Calculated properties

PBE+D3(BJ) run on rhombohedral bismuth iodide, 2D form, 1-layer slab finished: ionization potential = 6.46 eV [measured: BiI3 (R-3): ionisation energy = 6.3 eV (film, ultraviolet photoelectron spectroscopy)]
DFT (PBE) run on (010)-oriented K2PbSiTe4 surface (C2/m), film thickness 6.3 Å finished: ionization potential = 3.51 eV
r2SCAN meta-GGA run on (11-20)-oriented wurtzite aluminum antimonide surface, film thickness 6.5 Å finished: ionization potential = 5.31 eV [measured: AlSb (phase not stated): ionisation energy = 5.22 eV (photothreshold)]
HSE03 run on (11-20)-oriented InGaAs2 surface (P3m1), film thickness 8.4 Å finished: ionization potential = 5.40 eV
r2SCAN meta-GGA run on KInS2 (R-3m), (11-20) surface, 3.9 Å film finished: ionization potential = 5.55 eV
HSE06@PBE run on (110)-oriented anatase-type zirconium dioxide surface, film thickness 7.1 Å finished: ionization potential = 7.12 eV
rev-vdW-DF2 run on 1T-platinum diselenide (P-3m1), 2D form, 1-layer slab finished: ionization potential = 5.85 eV
HSE06@PBE run on (11-20)-oriented ilmenite-type zinc metagermanate surface, film thickness 7.5 Å finished: ionization potential = 8.62 eV